Simulation summary

Cd4SSe2Te in P-4m2
functional: PET-OMAD-S+D3(BJ) (machine-learned potential)
formation energy from the elements: -0.5 eV/atom

Sc5HfAu4 intermetallic in P4/mmm
functional: AM05
remark: doubtful: it includes the strain energy of another functional's geometry
formation energy from the elements: -0.6 eV/atom

Mg2SrSb2O8 in R-3
functional: mBEEF
remark: doubtful: it includes the strain energy of another functional's geometry
formation energy from the elements: -2.2 eV/atom

SrMgSCl2 in P2/m
functional: HSE06
remark: doubtful: it includes the strain energy of another functional's geometry
formation energy from the elements: -2.1 eV/atom

Co4Ti6Si3Ge3 in Amm2
functional: r2SCAN+rVV10
remark: doubtful: it includes the strain energy of another functional's geometry
formation energy from the elements: -0.7 eV/atom

Co2LiIO6 in R3
functional: HSE06
formation energy from the elements: -1.0 eV/atom

potassium oxide K2O in Pnma
functional: AM05
remark: doubtful: it includes the strain energy of another functional's geometry
formation energy from the elements: -1.1 eV/atom
observed: K2O (Fm-3m): formation enthalpy = -363.3 kJ/mol (298 K, Kubaschewski thermochemical tables)

Pd2Te in P63/mmc
functional: PBEsol
formation energy from the elements: -0.2 eV/atom

rubidium zirconium bromide Rb2ZrBr6 in Fm-3m
functional: PET-OMat-S (machine-learned potential)
formation energy from the elements: -1.8 eV/atom

Pt3CuGe6 in R-3m
functional: PBEsol
formation energy from the elements: -0.3 eV/atom

strontium gold sulfide SrAuS2 in R-3m
functional: HSE06
remark: doubtful: the cell's symmetry or starting geometry may have kept it from a lower structure
formation energy from the elements: -0.8 eV/atom

TaAs in Cmcm
functional: AM05
remark: doubtful: it includes the strain energy of another functional's geometry
formation energy from the elements: -0.5 eV/atom

copper cobalt tin sulfide Cu4CoSn2S7 in C2
functional: PBEsol
remark: not the ground state
formation energy from the elements: -0.4 eV/atom

HfPd2Co intermetallic in P4/mmm
functional: LDA
formation energy from the elements: -0.6 eV/atom

magnesium scandium zirconium oxide MgSc2ZrO6 in R3
functional: MACE-MPA-0 (machine-learned potential)
formation energy from the elements: -3.4 eV/atom

Ti3Co2RuSi3 in Amm2
functional: r²SCAN
formation energy from the elements: -0.8 eV/atom